Q: What does PET-OMat-S (machine-learned potential) give for CaCd₂Sb₂ (space group P-3m1)?
A: The V/N is 29.5 A^3/atom.
In the lab, it shows a volume of 28.44 Å³/atom (diffraction).

Task: estimate the MACE-MPA-0 (machine-learned potential) result for Zr₅CuPb₃ (space group P6₃/mcm).
Answer: V/N 22.3 A^3/atom

Q: What does DFT (PBEsol) give for Pb3TiZr2O9 (space group Cmmm)?
A: The V/N is 13.6 A^3/atom.

Q: What does DFT (PBEsol) give for Sr₃SnTi₂O₉ (space group P4/mmm)?
A: The V/N is 12.6 A^3/atom.

Task: estimate the PET-OMat-S (machine-learned potential) result for cesium peroxide (CsO) (space group Immm).
Answer: V/N 27.5 A^3/atom
Experiment gives CsO (Immm) a volume of 26.11 Å³/atom (diffraction).

Q: What does DFT-LDA give for AuTlAsCl (space group P3m1) (remark: doubtful: it relaxed to a cell whose proportions differ from the given one's by over 8%)?
A: The V/N is 28.5 A^3/atom.

Task: estimate the PET-OMat-S (machine-learned potential) result for ordered Zr₀.₇₅Hf₀.₂₅O₂ (space group R-3m).
Answer: V/N 11.1 A^3/atom

Q: What does MACE-MPA-0 (machine-learned potential) give for Pb₂NbSnO₆ (space group P4/mmm)?
A: The V/N is 14.0 A^3/atom.

Task: estimate the SevenNet-l3i5 (machine-learned potential) result for alpha-thorium (started as fcc).
Answer: V/N 32.1 A^3/atom
When it is measured, the volume is 32.86 Å³/atom (diffraction).

Q: What does PBE+U give for KBaMnO₃ (space group Cmce)?
A: The V/N is 18.6 A^3/atom.

Q: What does DFT (PBEsol) give for ordered CdSe₀.₅Te₀.₅ (space group P-4m2)?
A: The V/N is 31.2 A^3/atom.

Q: What does MACE-MPA-0 (machine-learned potential) give for HfTa₃O₈ (space group Immm) (at 3 GPa)?
A: The V/N is 12.0 A^3/atom.

Q: What does PET-OMat-S (machine-learned potential) give for GaAlN2 (space group P3m1) (-1% biaxial strain in the (0001) plane)?
A: The V/N is 11.0 A^3/atom.

Task: estimate the DFT (r2SCAN) result for wurtzite GaSb (space group P63mc) (-1.2% uniaxial strain along [11-20]).
Answer: V/N 28.6 A^3/atom

Q: What does MACE-MPA-0 (machine-learned potential) give for ordered W₀.₅Mo₀.₅O₃ (space group P4/mmm) (at 8 GPa)?
A: The V/N is 13.8 A^3/atom.

Task: estimate the DFT (PBEsol) result for silica (SiO₂) (space group P1) (+2% biaxial strain in the (001) plane).
Answer: V/N 17.6 A^3/atom
As measured, unstrained SiO2 (P1) has a volume of 14.74 Å³/atom (diffraction).